Q: What does BLYP give for Ba(N3)2 [P21/m]?
A: The volume per atom is 18 Å3/atom.

Q: What does HSE06 hybrid DFT give for Pb2V2O5(SeO3)2 [P-1]?
A: The volume per atom is 14 Å3/atom.
Experimentally, it has a volume of 14.04 Å³/atom (293 K, diffraction).

Task: estimate the r²SCAN+D4 result for WCl4 [C2/m].
Answer: volume per atom 24 Å3/atom

Task: estimate the DFT-LDA result for BaLa₂In₂Se₇ [Pbam].
Answer: volume per atom 26 Å3/atom

Q: What does DFT (PBEsol) give for In₄Se₃ [Pnnm]?
A: The volume per atom is 27 Å3/atom.

Q: What does vdW-DF-cx give for cotunnite-type CaH2 [Pnma]?
A: The volume per atom is 12 Å3/atom.
In the lab, CaH2 (Pnma) shows a volume of 12.25 Å³/atom (150 K, diffraction).

Q: What does DFT (PBE) give for EuMg₂Sb₂ [P-3m1]?
A: The volume per atom is 30 Å3/atom.
Measurements on it find a volume of 29.49 Å³/atom (diffraction).

Q: What does MS2 give for gamma TiAl?
A: The volume per atom is 16 Å3/atom.

Task: estimate the DFT-LDA result for beta-K₂SO₄.
Answer: volume per atom 14 Å3/atom
Experimentally, it has a volume of 15.17 Å³/atom (15 K, diffraction).

Task: estimate the rev-vdW-DF2 result for K₄Si₂₃ clathrate.
Answer: volume per atom 20 Å3/atom
As measured, it has a volume of 20.24 Å³/atom (diffraction).

Q: What does DFT (PBE) give for TlCl [Pm-3m]?
A: The volume per atom is 30 Å3/atom.
Measurements on it find a volume of 29.68 Å³/atom (diffraction).

Q: What does r²SCAN+D3 give for Nb₄AlC₃ [P6₃/mmc]?
A: The volume per atom is 13 Å3/atom.